First-principles data

crystal	symmetry	case	measured	functional	result
Ge2MnTe4	R-3m	Fe substituting for Mn, 1 in 4	-	r2SCAN+rVV10	density of electronic states g(E) within roughly 0.4 eV on either side of the Fermi level 0.396 states/eV per atom; spin polarisation in the vicinity of the Fermi level 39.77 %; total spin moment ms of the cell 13.95 Bohr magnetons; maximum local spin moment 4.015 Bohr magnetons
WV2O6	No. 136	-	ordered moment 0.9 μB (for V, neutron powder diffraction)	DFT (PBEsol)	density of electronic states g(E) within roughly 0.4 eV on either side of the Fermi level 0.564 states/eV per atom; spin polarisation in the vicinity of the Fermi level 46.05 %; maximum local spin moment 1.285 Bohr magnetons
Ta4CuGa	No. 124	Nb-on-Ta substitution, 1 out of 16	-	GAM	density of electronic states g(E) within roughly 0.4 eV on either side of the Fermi level 0.738 states/eV per atom
Ba3Sn2BiO9	No. 164	-	-	HSE06 hybrid DFT	density of electronic states g(E) within roughly 0.4 eV on either side of the Fermi level 0.076 states/eV per atom
Ru2Al3	No. 139	Pt-on-Ru substitution, 1 out of 10	-	BLYP	density of electronic states g(E) within roughly 0.4 eV on either side of the Fermi level 0.240 states/eV per atom
V2AlN	No. 166	neutral missing Al atom, cell size N_atoms = 28	-	DFT (PBEsol)	density of electronic states g(E) within roughly 0.4 eV on either side of the Fermi level 0.913 states/eV per atom
AgTlVF6	No. 216	neutral missing vanadium atom, cell size N_atoms = 36	-	r2SCAN meta-GGA	density of electronic states g(E) within roughly 0.4 eV on either side of the Fermi level 0.665 states/eV per atom; spin polarisation in the vicinity of the Fermi level -18.41 %; total spin moment ms of the cell 1.009 Bohr magnetons; maximum local spin moment 0.238 Bohr magnetons
HfZrO	No. 10	-	-	r2SCAN+rVV10	density of electronic states g(E) within roughly 0.4 eV on either side of the Fermi level 0.384 states/eV per atom; excess enthalpy over a mechanical mixture of Pnnm Zr2O and Pnnm Hf2O 4.170 meV atom⁻¹